DFT results

At the r2SCAN+rVV10 level, Be5La4B11O27F (P1) shows a volume of 8.5 Å3/atom.
At the rev-vdW-DF2 level, SnY2Se2 (P4/nmm) shows a volume of 24.9 Å3/atom.
According to r2SCAN+rVV10, Nb6CuBi4Te10 (I-43m) has a volume of 23.9 Å3/atom.
According to DFT-r2SCAN, Zn2Co4MnZr (R-3m) has a volume of 12.9 Å3/atom.
At the DFT-r2SCAN level, Sn2Ge (I41/amd) shows a volume of 31.0 Å3/atom.
At the DFT-r2SCAN level, SnCsSb (Pnma) shows a volume of 47.2 Å3/atom.
According to r2SCAN+rVV10, AlGaLiAsTe2 (Cmc21) has a volume of 26.9 Å3/atom.
At the DFT-r2SCAN level, hexagonal CuS shows a volume of 16.8 Å3/atom. As measured, it has a volume of 17.04 Å³/atom (diffraction).
According to r2SCAN+U, Ta6Ti3O14 (P-1) has a volume of 12.2 Å3/atom.
According to DFT-r2SCAN, NaBC (P63/mmc) has a volume of 9.4 Å3/atom.
At the DFT-r2SCAN level, Al5CsS8 (I-4m2) shows a volume of 22.9 Å3/atom.
According to r2SCAN+rVV10, BiMg3Sb5 (I212121) has a volume of 31.0 Å3/atom.
At the DFT-r2SCAN level, GaAlO3 (I-4m2) shows a volume of 9.8 Å3/atom.
At the r2SCAN+rVV10 level, In2IrRh (Fm-3m) shows a volume of 16.4 Å3/atom.
According to DFT-r2SCAN, CaNaRbI3Br (Pnma) has a volume of 39.0 Å3/atom.
According to DFT-r2SCAN, Hf3ON3 (I-43m) has a volume of 13.2 Å3/atom.
According to DFT-r2SCAN, TlPbBi2NiNb3O13 (P1) has a volume of 14.2 Å3/atom.
At the r2SCAN+rVV10 level, Cs2Te2S (Cc) (no spin) shows a volume of 40.3 Å3/atom.
According to DFT-r2SCAN, PdBe2 (R-3m) has a volume of 10.0 Å3/atom.
According to DFT-r2SCAN, TaHfP2 (Imm2) has a volume of 16.9 Å3/atom.
At the r2SCAN+rVV10 level, NbLiO2 (R3m) shows a volume of 9.5 Å3/atom. Measurements on NbLiO2 (P63/mmc) find a volume of 9.66 Å³/atom (diffraction).
At the DFT-r2SCAN level, MgK3P (P4/nmm) shows a volume of 43.0 Å3/atom.
At the DFT-r2SCAN level, AlMg2F7 (C2/m) shows a volume of 12.2 Å3/atom.
According to DFT-r2SCAN, CeMgSbN (P4/nmm) has a volume of 21.5 Å3/atom.